Computed values

Formula & Symmetry & Case & Theory & Result & observed \\
\hline
Hf₂TiO₆ & Immm, orthorhombic & on the lattice of Hf2ZrO6 & PBE0 & calculated smallest direct gap 3.832 eV & - \\
skutterudite iron triantimonide & - & on the lattice of RhSb3 & SevenNet-0 (machine-learned potential) & bulk modulus 58 GPa & FeSb3 (skutterudite (CoAs3 type), Im-3): bulk modulus = 86 GPa (powder, high-pressure XRD) \\
zirconium tetrabromide & P2/c, monoclinic & -3% biaxial strain in the (001) plane & rev-vdW-DF2 & calculated smallest direct gap 2.701 eV & - \\
Cd2SSe & P4/nmm & - & rev-vdW-DF2 & volume 21.8 Å³/atom & - \\